Calculated properties

Q: What does DFT-PBE give for AsP (11-20) [#160] (16.3 Å film) (remark: doubtful: it includes the strain energy of another functional's geometry)?
A: The surface energy γ is 0.57 J/m^2.

Task: estimate the PET-OMat-S (machine-learned potential) result for NbCr3C4 [C2/m].
Answer: bulk elastic modulus 208 GPa

Q: What does rev-vdW-DF2 give for a sheet of ScSbSeTe2 [R3m] (2 layers) (remark: doubtful)?
A: The workfunction is 5.76 eV.

Q: What does DFT-PBEsol give for the (010) surface of PtPd5Si3 [Amm2] (22.2 Å film)?
A: The workfunction is 4.80 eV.

Q: What does HSE06@PBE give for a freestanding sheet of Sn<sub>3</sub>SSe<sub>5</sub> [#146] (1 layer)?
A: The theoretical E<sub>g</sub> (direct) is 1.869 eV.
As measured, bulk Sn3SSe5 (alloy, P-3m1) has an optical gap of 1.41 eV (300 K, piezoreflectance).

Task: estimate the DFT-PBE result for Ta<sub>2</sub>AsP (010) [#44] (6.8 Å film) (remark: doubtful: it includes the strain energy of another functional's geometry).
Answer: surface energy γ 2.42 J/m^2

Task: estimate the DFT (LDA) result for a sheet of 1T-TiTe2 [P-3m1] (2 layers).
Answer: electronic density of states near the Fermi level (within about 0.2 eV) 0.464 states/eV per atom

Q: What does DFT-PBEsol give for an O-for-N substitution in Ga<sub>2</sub>NP [#115] (1 in 8) (remark: doubtful: it includes the strain energy of another functional's geometry)?
A: The ΔE<sub>sub</sub> is -1.88 eV.

Q: What does DFT-PBE give for Ag<sub>3</sub>KSe<sub>2</sub> (110) [#12] (8.5 Å film)?
A: The electron affinity χ is 3.12 eV.

Q: What does PBE+D3 give for a freestanding sheet of 1T-SnSSe (3 layers)?
A: The theoretical E<sub>g</sub> (direct) is 1.129 eV.

Q: What does DFT-PBE give for the (001) surface of LiAg [I41/amd] (4.5 Å film) (remark: doubtful)?
A: The electronic density of states near the Fermi level (within about 0.2 eV) is 0.365 states/eV per atom.

Q: What does MACE-MPA-0 (machine-learned potential) give for AgLaO<sub>2</sub> (11-20) [#166] (5.8 Å film)?
A: The surface energy γ is 0.77 J/m^2.